DFT results

Crystal, Space group, System, Theory, Remark, Result, measured
Sc₄GaN₅, No. 166, "V_Ga⁰, 40-atom supercell", DFT-r2SCAN, "doubtful: the moment doesn't fit the electron count, so bands are partly filled on this k-mesh", total spin magnetic moment of the cell 1.845 Bohr magnetons; largest single-site spin moment (m_max) 0.200 Bohr magnetons, -
WS₂, -, atomically thin sheet, DFT-PBE, -, EA 3.91 eV, -
Sr₃HfTi₂O₉, No. 65, "Ni_Ti, 1/4 substitution", DFT-PBEsol, -, ΔE_sub 8.06 eV, -
SnS₂(001) surface, No. 227, 10.5 Å thick film, HSE06@PBE, -, EA 4.90 eV, "SnS2 (2H polytype, hexagonal layered, P-3m1): electron affinity 4.16 eV (single crystal, (001) face, 300 K, IPES and XPS secondary electron cut-off)"
Hg2SSe, P3m1, "Cl substituting for Se (site 2 of 3), 1 in 9", DFT-PBE, -, ΔE_sub -0.42 eV, -
In2AlGaP3As, Amm2, "neutral P vacancy (next to 1 Al, 1 Ga and 2 In), 32-atom cell", DFT-PBEsol, doubtful, total spin magnetic moment of the cell 0.329 Bohr magnetons; largest single-site spin moment (m_max) 0.043 Bohr magnetons, -
GaAl₂P₃(11-20) surface, No. 156, 7.7 Å thick film, DFT-PBE, doubtful: it includes the strain energy of another functional's geometry, γ_surf 0.84 J/m2, -
GaAlNAs, No. 156, "C_As, 25% C doping", DFT-PBEsol, -, electronic density of states near the Fermi level (within about 0.4 eV) 0.142 states/eV per atom, -
SrLaGaO4, I4mm, "(100) surface, 7.7 Å film", DFT-PBEsol, -, VBM depth below vacuum 4.63 eV, -
C-type Lu₂Si₂O₇(110) surface, -, 10.7 Å thick film, DFT-PBE, -, EA 2.53 eV, -
PtPdSi(10-10) surface, No. 189, 11.2 Å thick film, PET-OMat-S (machine-learned potential), -, γ_surf 1.50 J/m2, -
zinc-blende GaP(110) surface, No. 216, 17.3 Å thick film, DFT-PBEsol, -, mean nearest-neighbour distance 2.340 angstrom; height difference between the highest and lowest nuclei in the film 15.80 angstrom; shortest nearest-neighbor distance 2.317 angstrom, -
Nb2CN, R-3m, "Ti substituting for Nb, 7.14% Ti", DFT-PBE, -, electronic density of states near the Fermi level (within about 0.4 eV) 0.340 states/eV per atom, -
Ga6AsSb5, Pmm2, "Hg substituting for Ga (site 1 of 4), 1 in 12", DFT (LDA), doubtful: it includes the strain energy of another functional's geometry, ΔE_sub 0.74 eV, -
Mg₄GeSiO₈, No. 156, -, PBE0@PBE, -, computed largest eigenvalue gap in the neighborhood of the Fermi level 6.368 eV; computed ε(lowest unoccupied) − ε(highest occupied) 6.368 eV, -
TiSi, Cmmm, "(100) surface, 7.3 Å film", BLYP, -, electronic density of states near the Fermi level (within about 0.2 eV) 0.721 states/eV per atom, -